DFT results

In2AsSb (space group C222) / r2SCAN / electronic density of states near the Fermi level (within about 0.2 eV): 0.393 states/eV per atom / avg. Fermi velocity vF: 10.08 10⁵ m/s
YAlO3 (space group Imma), -1% biaxial strain in the (001) plane / HSE06@PBE / computed lowest direct bandgap: 6.235 eV
Sc4YN5 (space group R-3m) / PBEsol / mean atomic volume: 11.8 Å3/atom
KCo2In9 (space group P6/mmm), +3% biaxial strain in (10-10), no Poisson relaxation / r2SCAN / computed electronic band gap: 0.00 eV
In2GaAl2P5 (space group R3m), -1% (10-10) biaxial strain / PBEsol / cell parameter along the c axis: 48.33 Å / density: 3.835 g/cm³ / nearest-neighbor distance averaged over all atoms: 2.381 Å / d_min(P–first shell): 2.334 Å / maximum distance from P to its first-shell neighbors: 2.528 Å / out-of-plane strain normal to (10-10): 0.739 %
YSc2Al2N5 (space group R3m) / r2SCAN / formation energy: -1.69 eV atom⁻¹
ordered AlSe0.5S0.5 (space group P-6m2) / PET-OMat-S+D3(BJ) (machine-learned potential) / Voigt–Reuss–Hill shear modulus: 18.41 GPa / VRH Young's modulus: 46.32 GPa / stiffness matrix element C11: 96.17 GPa / stiffness matrix element C12: 30.17 GPa / stiffness matrix element C13: 11.13 GPa / stiffness matrix element C33: 34.01 GPa
Hf3Se5Te, sheet, +1.6% uniaxial strain along a shortest lattice vector, other dimensions held / HSE06@PBE / computed electronic band gap: 1.26 eV
InAlP2 (space group R3m), on the lattice of GaAlP2 / PBEsol (remark: without LO-TO splitting) / ω_max(Γ): 484 cm⁻¹
TlSbS2 (space group R-3m) / r2SCAN / mean atomic volume: 25.9 Å3/atom; vs experiment: TlSbS2 (P-1): volume 26.66 Å³/atom (diffraction)
KLiTa2O6 (space group R32) / SevenNet-l3i5 (machine-learned potential) (remark: without LO-TO splitting) / ω_max(Γ): 900 cm⁻¹
α-Sn (space group Fd-3m), -1.5% biaxial strain in the (001) plane / PET-OMat-S (machine-learned potential) / energy difference ΔE with respect to the unstrained lattice: 2.740 meV per atom / mean biaxial stress (tension positive): -0.808 GPa
B3N2P (space group Imm2), -1.6% strain applied along the [100] axis / GFN1-xTB (tight binding) (remark: doubtful) / harmonic mean of the directional hole effective masses: 0.473 mₑ
8H-ZnS (space group P6_3mc) / LDA / mean atomic volume: 19.0 Å3/atom; vs experiment: volume 19.71 Å³/atom (8-layer polytype, diffraction)
Hf2WTiO8 (space group Pm) / PW91 / total magnetic moment per atom: 0.07 Bohr magnetons per atom
KGdCr2O6 (space group P4/mmm) / PET-OMat-S (machine-learned potential) (remark: without LO-TO splitting) / ω_max(Γ): 603 cm⁻¹
Ti3V2N5 (space group R-3m), at 5 GPa / TPSS (remark: doubtful) / electronic density of states near the Fermi level (within about 0.2 eV): 0.490 states/eV per atom
rock salt InN (space group Fm-3m), +2.4% (001) biaxial strain / RPBE / energy difference ΔE with respect to the unstrained lattice: 10.31 meV per atom / mean biaxial stress (tension positive): 4.682 GPa
ordered AlAs0.5Sb0.5 (space group R3m) / PBEsol / computed lowest direct bandgap: 0.445 eV
Pd (space group Fm-3m), +0.5% uniaxial strain along [111] / r2SCAN / electronic density of states near the Fermi level (within about 0.2 eV): 2.078 states/eV per atom / avg. Fermi velocity vF: 2.874 10⁵ m/s / energy difference ΔE with respect to the unstrained lattice: 0.179 meV per atom / uniaxial stress σ (positive in tension): 0.818 GPa
Ni2In-type MnNiGe / PBE / total magnetic moment per atom: 0.99 Bohr magnetons per atom
LiCl (space group Pm-3m) / GW (G0W0@LDA) / computed electronic band gap: 6.73 eV; vs experiment: LiCl (rock salt, Fm-3m): band gap 9.4 eV (mostly low-temperature values)
TaNbSb2O10 (space group Pm), +1.5% biaxial strain in the (100) plane / PBEsol (remark: doubtful) / energy difference ΔE with respect to the unstrained lattice: 7.347 meV per atom
alpha-NiS, +2.4% biaxial strain in (0001), no Poisson relaxation / PBEsol / computed electronic band gap: 0.00 eV; vs experiment: unstrained NiS (hexagonal NiAs-type, low-temperature phase, P63/mmc): band gap 0.15 eV (single crystal, optical reflectivity)
ordered SnS0.5Se0.5 (space group R-3m) / SevenNet-0 (machine-learned potential) / bulk modulus: 51 GPa
ordered GaAs0.5Sb0.5 (space group R3m) / PBEsol / mean atomic volume: 25.6 Å3/atom
BaNi2Bi2O (space group P4/mmm) / PBE (remark: doubtful) / formation energy: -0.36 eV atom⁻¹
HfGeO4 (space group P-42_1m) / SevenNet-0 (machine-learned potential) / stiffness matrix element C44: 96.14 GPa / isotropic Poisson ratio (VRH): 0.283 / longitudinal sound velocity vl (polycrystalline): 6.531 km/s / aggregate shear-wave velocity VS: 3.593 km/s / θD from the mean sound velocity: 532.3 K
SrCoSO (space group Cmcm) / PBE (remark: not the ground state) / mean atomic volume: 17.3 Å3/atom
NaCl-type CdTe / r2SCAN / electronic density of states near the Fermi level (within about 0.2 eV): 0.333 states/eV per atom / avg. Fermi velocity vF: 5.316 10⁵ m/s
HfMoN2 (space group P-3m1), -3% (10-10) biaxial strain / PBEsol (remark: doubtful) / avg. Fermi velocity vF: 3.360 10⁵ m/s
Sc2InN3 (space group I4/mmm) / PBEsol / mean atomic volume: 11.7 Å3/atom